Simulation summary

| Formula | Symmetry | System | Functional | Remark | Result | lab value |
|---|---|---|---|---|---|---|
| Li2GeS3 (lithium metathiogermanate) | Cc, no. 9 | - | evGW0@r2SCAN | - | theoretical direct gap Eg,dir 4.736 eV | - |
| Ta3Mo2Rh | P4/mmm, no. 123 | - | SG4 | - | density of states N(E) averaged over approximately EF ± 0.2 eV 0.668 states/eV per atom | - |
| Fe5NiGa2 | I4/mmm, no. 139 | - | DFT-PBEsol | doubtful: the cell and its end members may not have kept one structure | ΔE_mix vs. Pm-3m Fe3Ga and Pm-3m Ni3Ga 12.40 meV per atom | - |
| TiNbC2 | R3m, no. 160 | at the lattice parameters of TiCrC2 | DFT (r2SCAN) | - | frequency of the lowest Γ-point optical mode (negative values denote imaginary frequencies) 258.8 cm⁻¹ | - |
| Mn2CSb | P6_3/mmc, no. 194 | at the lattice parameters of Nb2CSb | LAK | - | net magnetization 1.83 μB per atom | - |
| NiB (nickel monoboride) | Cmcm, no. 63 | - | rev-vdW-DF2 | - | formation energy per atom -0.25 eV atom⁻¹ | formation enthalpy -46 kJ/mol, or -0.2384 eV/atom (quoted from thermochemical reference data) |
| Ta2TiSiC4 | P3m1, no. 156 | - | PET-OMAD-S (machine-learned potential) | without LO-TO splitting | highest phonon wavenumber at q = 0 (without LO–TO splitting) 739 cm⁻¹ | - |
| L12 TiPd3 | - | (001) plane strained biaxially by -2% | DFT (r2SCAN) | - | mass density 10.54 g/cm³; average nearest-neighbor distance ⟨dNN⟩ 2.698 Å; distance from titanium to the closest atom in its first coordination shell 2.698 Å; distance from Ti to its farthest first-shell neighbor 2.755 Å; out-of-plane strain normal to (001) 2.125 % | - |
| YZrInGa | P4mm | on the lattice of ScZrInGa | optB88-vdW | - | density of states N(E) averaged over approximately EF ± 0.2 eV 0.869 states/eV per atom | - |
| AgAuSn4 | P4/mmm, no. 123 | - | DFT (r2SCAN) | - | mass density 8.474 g/cm³; average nearest-neighbor distance ⟨dNN⟩ 2.910 Å; unit-cell edge length a 4.750 Å; unit-cell parameter c 6.773 Å; average Ag-site bond length (8 nearest neighbors) 2.927 Å | - |
| LiCuInAlTe4 | I-4, no. 82 | - | hybrid DFT (HSE06) | - | atomic volume 30.1 Å³ per atom | - |
| BaZnAgGe2 | I-4m2, no. 119 | - | DFT (r2SCAN) | - | density of states N(E) averaged over approximately EF ± 0.2 eV 0.276 states/eV per atom; unscreened plasma energy averaged over polarisation directions 4.485 eV; basal-plane Drude plasma energy ħω_p 4.611 eV; intraband plasma energy for polarisation parallel to the c axis 4.223 eV; orientationally averaged ρλ figure of merit 19.45 10⁻¹⁶ Ω m²; ρ0λ within the basal plane 18.78 10⁻¹⁶ Ω m² | - |
| Sc2N | R-3m, no. 166 | - | HSEsol | without LO-TO splitting | highest phonon wavenumber at q = 0 (without LO–TO splitting) 497 cm⁻¹ | - |
| NbNi2Zn3 | P4/mmm, no. 123 | - | PET-OMat-S (machine-learned potential) | - | frequency of the lowest Γ-point optical mode (negative values denote imaginary frequencies) 113.0 cm⁻¹ | - |
| Rh3Al5 | P-6m2, no. 187 | - | DFT (r2SCAN) | doubtful | density of states N(E) averaged over approximately EF ± 0.2 eV 0.495 states/eV per atom | - |
| CoNi8 | I4/mmm | - | hybrid DFT (HSE06) | - | density of states N(E) averaged over approximately EF ± 0.2 eV 0.215 states/eV per atom; near-EF spin polarization 6.78 %; max. atomic spin moment ms 2.230 μB | - |